CdGaSbS (R3m), neutral Cd vacancy; r2SCAN+rVV10; change of the net moment by a vacancy: 0.00 μB
Cs8Cd7In8WF48 (Cm); DFT-r2SCAN; shear modulus: 17 GPa; Young's modulus: 43 GPa
Ni7InSi16(331) surface (Fm-3m), no spin; DFT-r2SCAN; surface energy: 0.8 J/m2
AgGaSeS (Cc); r2SCAN+rVV10, averaged at 300 K; mean hole mass: 0.63 mₑ
Sr3In2(AsO4)4 (P21/c); DFT-HSE06; calculated least direct gap: 4.95 eV; calculated band gap with spin-orbit coupling: 4.95 eV; density: 4.87 g/cm³; energy above competing phases: -14 meV/atom
Au7Zn (Fm-3m); r2SCAN+rVV10; net magnetic moment: 0.0 μB/atom
Ca7Sn16WO32 (P1); DFT-r2SCAN; formation energy: -2.0 eV/atom
Mg7ZnNi16O32 (I-42m); r2SCAN+U; formation energy: -1.5 eV/atom
La16VSi11 (P-4), (001) surface; DFT-r2SCAN; surface energy: 0.9 J/m2
CuGaOSe (P21/c); DFT-r2SCAN; density: 5.39 g/cm³; energy above competing phases: 100 meV/atom; cohesive energy: 4.03 eV/atom
BaCaTi2O6 (Amm2), (100) surface; DFT-r2SCAN; surface energy: 1.1 J/m2
Cr5(PO4)4 (P-1); r2SCAN+U+rVV10 (remark: the magnetic order is undecided); largest atomic moment: 3.08 μB; magnetisation: 0.16 T; lead of parallel spins over the best other order: -10 meV per magnetic atom
Zr3TiGe4O12 (Pm); DFT-r2SCAN; density: 4.83 g/cm³; energy above competing phases: 191 meV/atom; cohesive energy: 6.12 eV/atom
Ca2ZnP2 (Cmc21); DFT-r2SCAN; energy of the cheapest swap of two unlike atoms: 2.48 eV
LuNi5 (P6/mmm); DFT-r2SCAN; volume: 13 Å³/atom; vs lab value: volume = 13.39 Å³/atom (diffraction)
Zr11Sn (P63/mmc), no spin; DFT-r2SCAN; formation energy: -0.1 eV/atom